Calculated properties

[r2SCAN+U+rVV10] MoFeCl6 [No. 163]: volumetric mass density = 3.18 g cm⁻³, E_compound − E_competing phases = -4 meV per atom
[GGA-PBE] MnNiMgF6 [No. 8]: largest atom-resolved magnetic moment = 4.15 μ_B, saturation magnetization = 0.53 T, energy change from FM to the most stable non-FM ordering = -44 meV per magnetic atom
[GGA-PBE] BeB2H2 [No. 164]: volume = 6 Å³ per atom
[r2SCAN+rVV10] MnCuF4 [No. 12]: volumetric mass density = 4.48 g cm⁻³, E_compound − E_competing phases = -17 meV per atom, cohesive energy (E_coh) = 4.26 eV/atom
[r2SCAN+U] NiTeO4 [No. 113]: current spin polarization along the optimal direction = 0.0 %, maximum altermagnetic spin splitting = 0.00 eV, average altermagnetic spin splitting = 0.000 eV, altermagnetic (AM) stabilisation energy ΔE = min(E_non-AM) − min(EAM) = -7.6 meV per magnetic atom
[r²SCAN] Na2LiGaAs2 [Cmce]: volumetric mass density = 3.67 g cm⁻³, E_compound − E_competing phases = -71 meV per atom, cohesive energy (E_coh) = 2.74 eV/atom
[r²SCAN] TlI (thallium iodide) [No. 216], nonmagnetic calculation: heat of formation = -0.6 eV/atom [measured: TlI (II, Cmcm): formation enthalpy = -124 kJ/mol (298 K)]
[HSEsol] FrKAu2Cl6 [P21/m]: heat of formation = -1.1 eV/atom
[r²SCAN] Si4P3H7 [No. 157]: volumetric mass density = 1.16 g cm⁻³, cohesive energy (E_coh) = 3.29 eV/atom
[r2SCAN+rVV10] NaCuMn2O6 [Cmcm]: heat of formation = -1.7 eV/atom
[r²SCAN] Rh4Ti2ScSb [No. 139]: heat of formation = -0.7 eV/atom
[HSE06] PdLa2BaO5 [No. 127]: theoretical energy gap = 4.3 eV
[r²SCAN] SnLi2TeO6 [No. 34]: volumetric mass density = 5.41 g cm⁻³, E_compound − E_competing phases = -10 meV per atom, cohesive energy (E_coh) = 4.32 eV/atom
[HSE06] alpha-sodium hydroxide: theoretical minimum direct band gap = 4.92 eV
[r²SCAN] K2P4O11 [Pba2]: theoretical minimum direct band gap = 5.92 eV
[GGA-PBE] AgVO3 [Cmme]: volume = 22 Å³ per atom [measured: AgVO3 (C2/c): volume = 14.08 Å³/atom (diffraction)]